According to r²SCAN, the yttrium copper germanide Y2Cu2Ge3 (No. 63) has a B0 of 102 GPa.

According to r2SCAN+U, ZnMnTeO6 (No. 163) has a B0 of 151 GPa.

At the r²SCAN level, HfAl2 intermetallic (No. 227) shows a B0 of 128 GPa.

At the r²SCAN level, CaCu9Cd2 intermetallic (No. 127) shows a B0 of 111 GPa.

According to r²SCAN, Y2TeS2 (No. 71) has a B0 of 51 GPa.

At the r²SCAN level, HfTi2N4 (Fd-3m) shows a B0 of 239 GPa.

At the r²SCAN level, Fe3Ir8 (C2/m) shows a B0 of 303 GPa.

At the r2SCAN+rVV10 level, the barium mercury sulfide BaHgS2 (No. 26) shows a B0 of 42 GPa.

According to r2SCAN+rVV10, Ga2SeS (P-3m1) has a B0 of 34 GPa.

According to r²SCAN, rock-salt yttrium bismuthide has a B0 of 58 GPa.

According to r²SCAN, the calcium cerium thorium nitride CaCe2ThN4 (No. 65) has a B0 of 120 GPa.

According to r2SCAN+rVV10, TlIBr (No. 139) has a B0 of 15 GPa.

At the r2SCAN+rVV10 level, Rb2In2As2O (No. 12) shows a B0 of 32 GPa.

According to r²SCAN, the sodium platinum gallium oxide NaPtGaO4 (No. 74) has a B0 of 143 GPa.

At the r²SCAN level, Pd2Te (Cmc21) shows a B0 of 119 GPa.

According to r2SCAN+rVV10, Ag2CdZn3Ga2S8 (P-4) has a B0 of 75 GPa.

Experiment gives Nb3Al (Pm-3n) a bulk modulus of 177 GPa (powder). According to r²SCAN, A15 triniobium aluminide (No. 223) has a B0 of 168 GPa.

At the r2SCAN+rVV10 level, Bi4O4Se3 (Cm) shows a B0 of 76 GPa.

According to r²SCAN, Cu4HfSe4 (P-43m) has a B0 of 69 GPa.

According to r²SCAN, Ti3TaAl2C2 (P3m1) has a B0 of 162 GPa.

At the r2SCAN+rVV10 level, melilite-type Ho2Be2GeO7 shows a B0 of 174 GPa.

As measured, V2O5 (Pmmn) has a bulk modulus of 50 GPa. At the r2SCAN+rVV10 level, alpha-vanadium(V) oxide (No. 59) shows a B0 of 79 GPa.

According to r2SCAN+U, the rubidium vanadium oxide Rb2VO3 (No. 64) has a B0 of 36 GPa.

Measurements on La2O3 (P-3m1) find a bulk modulus of 113 GPa (A-type hexagonal). At the r²SCAN level, A-type lanthana shows a B0 of 122 GPa.